Computed values

[DFT-PBEsol] NaBaCeAsO6 (F-43m), -3% biaxial strain in the (001) plane: mass per unit volume = 6.078 g/cm^3, mean nearest-neighbor separation = 2.054 Å, d_min(Ba–first shell) = 2.795 Å, longest center-to-vertex distance in the Ba coordination polyhedron = 2.864 Å, strain along the (001) plane normal = 1.862 %
[DFT-PBE] orthorhombic Pd₂FeMn (Pmmm) (remark: not the ground state): mass per unit volume = 9.284 g/cm^3, mean nearest-neighbor separation = 2.694 Å, a-axis length = 2.809 Å, b-axis lattice constant = 3.646 Å, unit cell dimension c = 5.651 Å, ⟨d⟩ from the Pd site to its 12 NNs = 2.739 Å
[DFT-PBEsol] tetragonal AlCa₃N₃ (P4/mmm): mass per unit volume = 2.844 g/cm^3, mean nearest-neighbor separation = 2.093 Å, a-axis length = 3.510 Å, unit cell dimension c = 8.967 Å, ⟨d⟩ from the Al site to its 2 NNs = 1.761 Å; vs experiment: AlCa3N3 (monoclinic, P21/c): density = 2.993 g/cm³ (single crystal, calculated from X-ray cell)
[rev-vdW-DF2] monoclinic ZnCaBr₄ (P2/m): mass per unit volume = 4.103 g/cm^3, mean nearest-neighbor separation = 2.708 Å, a-axis length = 6.263 Å, b-axis lattice constant = 3.953 Å, unit cell dimension c = 6.950 Å, interaxial angle β in the conventional cell = 90.38 °
[DFT-PBE] monoclinic Mg₃CdO₄ (Cm): mass per unit volume = 3.887 g/cm^3, mean nearest-neighbor separation = 2.016 Å, a-axis length = 12.22 Å, b-axis lattice constant = 3.373 Å, unit cell dimension c = 5.872 Å, interaxial angle β in the conventional cell = 118.4 °
[DFT-PBE] orthorhombic SnGe₃O₄ (Cmmm): mass per unit volume = 5.844 g/cm^3, mean nearest-neighbor separation = 2.392 Å, a-axis length = 6.886 Å, b-axis lattice constant = 9.693 Å, unit cell dimension c = 3.411 Å, ⟨d⟩ from the O site to its 6 NNs = 2.424 Å
[DFT (LDA)] tetragonal GaIn₃S₄ (I-42m): mass per unit volume = 5.049 g/cm^3, mean nearest-neighbor separation = 2.520 Å, a-axis length = 7.556 Å, unit cell dimension c = 6.249 Å, ⟨d⟩ from the S site to its 2 NNs = 2.378 Å
[DFT-PBE] tetragonal Ti₂PbSrO₆ (I-42m): mass per unit volume = 6.550 g/cm^3, mean nearest-neighbor separation = 2.122 Å, a-axis length = 5.581 Å, unit cell dimension c = 7.920 Å, ⟨d⟩ from the Pb site to its 8 NNs = 2.745 Å
[DFT-PBE] Nd3Tl (Pm-3m): mass per unit volume = 8.520 g/cm^3, mean nearest-neighbor separation = 3.528 Å, a-axis length = 4.989 Å, ⟨d⟩ from the Nd site to its 12 NNs = 3.528 Å; vs experiment: a = 4.934 Å (diffraction)
[DFT-PBEsol] rock-salt InN (Fm-3m), -0.75% biaxial strain in the (001) plane: mass per unit volume = 8.581 g/cm^3, mean nearest-neighbor separation = 2.308 Å, d_min(In–first shell) = 2.308 Å, longest center-to-vertex distance in the In coordination polyhedron = 2.341 Å, strain along the (001) plane normal = 0.669 %; vs experiment: unstrained InN (wurtzite, P63mc): density = 6.91 g/cm³ (X-ray)
[DFT-PBE] orthorhombic Cu₅AgSb₂ (Amm2): mass per unit volume = 8.540 g/cm^3, mean nearest-neighbor separation = 2.615 Å, a-axis length = 4.207 Å, b-axis lattice constant = 5.718 Å, unit cell dimension c = 10.82 Å, ⟨d⟩ from the Sb site to its 12 NNs = 2.924 Å
[DFT-r2SCAN] trigonal Nb₂ZrN₃ (P-3m1): mass per unit volume = 7.927 g/cm^3, mean nearest-neighbor separation = 2.226 Å, a-axis length = 3.155 Å, unit cell dimension c = 7.753 Å, ⟨d⟩ from the Zr site to its 6 NNs = 2.262 Å
[DFT-PBEsol] orthorhombic CuCd (Amm2): mass per unit volume = 8.805 g/cm^3, unit cell dimension c = 8.280 Å
[r2SCAN+D3(BJ)] NbOBr3 (C2/m): mass per unit volume = 4.689 g/cm^3, mean nearest-neighbor separation = 2.344 Å, a-axis length = 16.28 Å, b-axis lattice constant = 3.707 Å, unit cell dimension c = 9.335 Å, interaxial angle β in the conventional cell = 118.7 °
[DFT-PBEsol] trigonal Zn₃S₂Se (P3m1): mass per unit volume = 4.633 g/cm^3, mean nearest-neighbor separation = 2.337 Å, a-axis length = 3.855 Å, unit cell dimension c = 9.450 Å, ⟨d⟩ from the Zn site to its 4 NNs = 2.362 Å
[rev-vdW-DF2] CdPbO2 (P4mm): mass per unit volume = 8.182 g/cm^3, mean nearest-neighbor separation = 2.266 Å, a-axis length = 4.263 Å, ⟨d⟩ from the Pb site to its 4 NNs = 2.407 Å
[DFT-PBEsol] L12 TiPt3 (Pm-3m): mass per unit volume = 17.75 g/cm^3, mean nearest-neighbor separation = 2.756 Å, a-axis length = 3.898 Å, ⟨d⟩ from the Pt site to its 12 NNs = 2.756 Å; vs experiment: a = 3.898 Å (L1_2, 298 K)
[DFT-r2SCAN] cubic HgY (Pm-3m), (001) biaxial strain, ε = -1%: mass per unit volume = 9.519 g/cm^3, mean nearest-neighbor separation = 3.201 Å, d_min(Y–first shell) = 3.201 Å, longest center-to-vertex distance in the Y coordination polyhedron = 3.201 Å, strain along the (001) plane normal = 1.198 %
[DFT-PBEsol] Cs2S3 (Cmc21): mass per unit volume = 3.629 g/cm^3, mean nearest-neighbor separation = 2.603 Å, a-axis length = 7.568 Å, b-axis lattice constant = 11.00 Å, unit cell dimension c = 7.959 Å, d_avg (S site to first-shell neighbours) = 2.083 Å; vs experiment: density = 3.47 g/cm³, a = 7.712, b = 10.939, c = 8.111 Å (diffraction, on the paper's own axes)
[DFT-PBE] monoclinic Al₄TeSe₂S (Cm): mass per unit volume = 3.511 g/cm^3, mean nearest-neighbor separation = 2.510 Å, a-axis length = 11.14 Å, b-axis lattice constant = 6.154 Å, unit cell dimension c = 7.984 Å, interaxial angle β in the conventional cell = 132.6 °
[DFT (LDA)] rhombohedral indium metal (In) (R-3m): mass per unit volume = 7.644 g/cm^3, a-axis length = 3.600 Å; vs experiment: In (A6, I4/mmm): density = 7.31 g/cm³ (298 K)
[DFT-PBEsol] rhombohedral titanium (Ti) (R-3m): mass per unit volume = 4.752 g/cm^3, mean nearest-neighbor separation = 2.840 Å, a-axis length = 2.891 Å, unit cell dimension c = 20.80 Å, smallest separation between any titanium atom and another atom = 2.840 Å; vs experiment: Ti (α (hcp), P63/mmc): density = 4.54 g/cm³ (293 K)
[DFT-PBEsol] gallium(III) antimonide (GaSb), uniaxial strain ∥ [001]: +2%: mass per unit volume = 5.526 g/cm^3, mean nearest-neighbor separation = 2.654 Å, d_min(Sb–first shell) = 2.654 Å, longest center-to-vertex distance in the Sb coordination polyhedron = 2.654 Å, average transverse strain = -0.580 %; vs experiment: unstrained GaSb (sphalerite, F-43m): density = 5.619 g/cm³
[DFT-PBEsol] hexagonal Ru₄SiGe (P-6m2): mass per unit volume = 10.46 g/cm^3, mean nearest-neighbor separation = 2.479 Å, a-axis length = 4.201 Å, unit cell dimension c = 5.244 Å, d_avg (Ru site to first-shell neighbours) = 2.683 Å
[DFT-PBEsol] hexagonal diyttrium dioxide sulfide (P-3m1): mass per unit volume = 5.016 g/cm^3, mean nearest-neighbor separation = 2.367 Å, a-axis length = 3.761 Å, unit cell dimension c = 6.535 Å, ⟨d⟩ from the Y site to its 4 NNs = 2.253 Å; vs experiment: density = 4.86 g/cm³ (trigonal, 293 K), a = 3.78, c = 6.563 Å (hexagonal La2O3 type)
[DFT-PBEsol] tetragonal AlCo₂Ti (P4/mmm): mass per unit volume = 6.685 g/cm^3, mean nearest-neighbor separation = 2.494 Å, a-axis length = 2.922 Å, unit cell dimension c = 5.606 Å, ⟨d⟩ from the Ti site to its 12 NNs = 2.615 Å
[DFT-PBEsol] orthorhombic VTaO₄ (Cmmm): mass per unit volume = 7.535 g/cm^3, mean nearest-neighbor separation = 1.984 Å, a-axis length = 6.549 Å, b-axis lattice constant = 6.653 Å, unit cell dimension c = 2.993 Å, ⟨d⟩ from the V site to its 6 NNs = 1.987 Å
[rev-vdW-DF2] hexagonal MoWS₄ (P-6m2): mass per unit volume = 6.306 g/cm^3, mean nearest-neighbor separation = 2.413 Å, a-axis length = 3.168 Å, unit cell dimension c = 12.36 Å, ⟨d⟩ from the Mo site to its 6 NNs = 2.410 Å
[DFT-PBEsol] cubic Ga₃Y (Pm-3m): mass per unit volume = 6.642 g/cm^3, mean nearest-neighbor separation = 2.976 Å, a-axis length = 4.208 Å, ⟨d⟩ from the Y site to its 12 NNs = 2.976 Å
[DFT-PBEsol] rhombohedral SnGe₃O₈ (R-3): mass per unit volume = 6.902 g/cm^3, mean nearest-neighbor separation = 1.910 Å, a-axis length = 6.979 Å, unit cell dimension c = 7.950 Å, ⟨d⟩ from the Ge site to its 6 NNs = 1.926 Å
[DFT-PBEsol] layered TiLiO₂: mass per unit volume = 4.070 g/cm^3, mean nearest-neighbor separation = 2.055 Å, a-axis length = 2.877 Å, unit cell dimension c = 14.82 Å, ⟨d⟩ from the Ti site to its 6 NNs = 2.040 Å; vs experiment: TiLiO2 (Fm-3m): density = 3.8 g/cm³ (powder, cubic, disordered Li and Ti)
[DFT-PBEsol] cubic In₄SbAs₃ (P-43m), (001) biaxial strain, ε = +1%: mass per unit volume = 5.612 g/cm^3, mean nearest-neighbor separation = 2.672 Å, d_min(As–first shell) = 2.657 Å, longest center-to-vertex distance in the As coordination polyhedron = 2.659 Å, strain along the (001) plane normal = -1.208 %